Mo3C2 [Fddd] by isotropic Eliashberg theory in r2SCAN → superconducting temperature by isotropic Eliashberg theory 16.1 K [experiment: Mo3C2 (hexagonal, P63/mmc): superconducting temperature 8 K]
Rh3Ga7 [Im-3m], (110) surface by r²SCAN → work function 4.25 eV
rock-salt scandium arsenide by revTPSS → net moment 0.00 μB per atom
Fe2Pt3 [Fdd2], (010) surface by r²SCAN → work function 4.51 eV
BaCu2O4 [I41/a] by HSE06+D3 → energy of formation -1.18 eV per atom
NaAlSb4 [Pnma] by r2SCAN+rVV10 → shear modulus 16 GPa, Young's modulus 40 GPa
Hf15SiO32 [I-42m] by r²SCAN → energy of formation -3.70 eV per atom
ThMgNi4 [F-43m] by r2SCAN, for the best-conducting or the mean polarisation (remark: above a zero of ε1 at 0.15 eV that is too damped to count) → energy of the lowest plasmon for the best-conducting or the mean polarisation 9.94 eV
Heusler Co2MnSi by r²SCAN → energy of formation -0.49 eV per atom [experiment: formation enthalpy -169 kJ/mol (at 298 K, by direct synthesis calorimetry)]
Zn2SnS2Cl4 [P42/nmc] by r2SCAN+rVV10 → density 3.43 g/cm³, cohesive energy 3.11 eV/atom
YAl3O6 [C2/c] by r²SCAN → volume 10.7 Å³ per atom
AlMoO3 [P-6m2] by r2SCAN+U → net moment 0.00 μB per atom